Ba2VTaO6 (No. 123) by PBE -> average DOS within approximately ±0.2 eV of the Fermi level 0.269 states/eV per atom, spin polarization ratio near the Fermi energy 68.05 %, maximum atom-resolved spin moment 1.479 Bohr magnetons
tin dioxide (No. 154) by HSE06 -> computed lowest direct band-gap energy E_dir 3.130 eV [measured: SnO2 (tetragonal, P42/mnm): band gap 3.6 eV]
PtRu2 (No. 139) by MACE-MPA-0 (machine-learned potential) -> frequency of the lowest Γ-point optical mode (negative values denote imaginary frequencies) 102.6 cm⁻¹
C5Si (No. 156), (0001) biaxial strain, ε = -0.75% by PBE -> directionally averaged hole effective mass (harmonic mean) 0.530 m_e
cubic perovskite potassium nickel trifluoride (No. 221), (001) biaxial strain, ε = +0.75% by r2SCAN (remark: not the ground state) -> frequency of the lowest Γ-point optical mode (negative values denote imaginary frequencies) 129.4 cm⁻¹
Ga3PAsSb (No. 44) by PBE (remark: without LO-TO splitting) -> top zone-centre optical mode 319 cm⁻¹
Ag4Ga4SSe7 (P3m1), at 2 GPa by AM05 -> average DOS within approximately ±0.4 eV of the Fermi level 0.521 states/eV per atom
HfRuCoNi (No. 216), keeping the TiRuCoNi lattice by LDA (VWN) -> average DOS within approximately ±0.2 eV of the Fermi level 0.901 states/eV per atom, avg. Fermi velocity v_F 1.845 10⁵ m/s, spin polarization ratio near the Fermi energy -34.61 %, maximum atom-resolved spin moment 1.611 Bohr magnetons
Hf5CuSn3 (No. 193), uniaxial strain ∥ [0001]: +1.2% by PBEsol -> average lateral strain -0.230 %
Ag2LiCl2Br (P3m1), -1.5% biaxial strain in the (0001) plane by GLLB-SC -> average electron effective mass 0.33 m_e
pyrochlore Sb2Mn2O7 by HSE03 (remark: not the ground state) -> magnetic moment per atom 0.55 Bohr magnetons per atom
Sc3InGa2N6 (No. 156), (0001) biaxial strain, ε = -1.2% by r2SCAN -> frequency of the lowest Γ-point optical mode (negative values denote imaginary frequencies) 78.01 cm⁻¹, average high-frequency dielectric constant 8.347, orientationally averaged refractive index in the long-wavelength limit 2.889
CuMn7C2 (No. 123) by LDA (remark: doubtful) -> magnetic moment per atom 0.26 Bohr magnetons per atom
Pt3S4Se2 (P-3m1), +3% biaxial strain in the (0001) plane by TPSS (remark: doubtful: it includes the strain energy of another functional's geometry) -> ΔE vs. the undeformed cell 38.06 meV atom⁻¹
Mo2S3Se (No. 156) by rev-vdW-DF2 -> heat of formation -0.94 eV per atom
LiCuS (No. 194), (0001) biaxial strain, ε = +1% by PBEsol -> directionally averaged hole effective mass (harmonic mean) 0.257 m_e
Cd3GeO4 (No. 8) by LDA -> average DOS within approximately ±0.2 eV of the Fermi level 0.181 states/eV per atom
Sb2STe2 (No. 8) by rev-vdW-DF2 -> heat of formation -0.14 eV per atom
PbSnO2 (No. 129), +1.6% equibiaxial strain in (001), other strain components zero by PBE+D3(BJ) -> ΔE vs. the undeformed cell 3.840 meV atom⁻¹, average in-plane stress (tensile positive) 2.238 GPa
L11 CoPt (R-3m) by vdW-DF-C09 -> magnetic moment per atom 1.08 Bohr magnetons per atom [measured: CoPt (tetragonal, P4/mmm): saturation moment per atom 1.18 μB (low temperature)]
MgSnO2 (No. 6), at 5 gigapascals by optB88-vdW -> directionally averaged hole effective mass (harmonic mean) 2.644 m_e
Cu2GaAlO4 (No. 164), keeping the Cu2InAlO4 lattice by GW (G0W0 from PBE) -> computed band gap 1.87 eV [measured: unstrained CuAl0.5Ga0.5O2 (alloy, R-3m): band gap 2.84 eV (optical absorption)]
Ni6SbSe2 (No. 107) by PET-OMat-S (machine-learned potential) -> frequency of the lowest Γ-point optical mode (negative values denote imaginary frequencies) 67.72 cm⁻¹
tausonite (STO) by GW (G0W0 from LDA) -> computed band gap 3.34 eV [measured: band gap 3.3 eV (cubic perovskite, indirect, approximate)]
SnReSe2Te2 (No. 6), at 1.5 gigapascals by r2SCAN -> average DOS within approximately ±0.2 eV of the Fermi level 0.426 states/eV per atom
RhCo11 (Pmm2), +1.5% biaxial strain in the (100) plane by PBEsol -> volume 10.9 Å3/atom
cubic CaTiO3 (Pm-3m), at 3 GPa by PET-OMAD-S (machine-learned potential) -> volume 11.1 Å3/atom [measured: CaTiO3 (Pnma) at ambient pressure: volume 11.18 Å³/atom (298 K, diffraction)]
AsGa3N4 (No. 156) by GFN1-xTB (tight binding) (remark: without LO-TO splitting) -> top zone-centre optical mode 544 cm⁻¹
WMoO6 (No. 74) by LDA -> computed band gap 0.17 eV
MgZnO2 (Cmmm) by HSE06@PBE -> computed lowest direct band-gap energy E_dir 3.677 eV [measured: MgZnO2 (alloy, P63mc): band gap 4.5 eV (film)]
Y2HfSiO7 (No. 8), uniaxial strain ∥ [001]: +0.5% by PBE (remark: doubtful) -> directionally averaged hole effective mass (harmonic mean) 1.686 m_e
In5PAs4 (Cm) by PBEsol+D3(BJ) (remark: doubtful: it includes the strain energy of another functional's geometry) -> heat of formation -0.13 eV per atom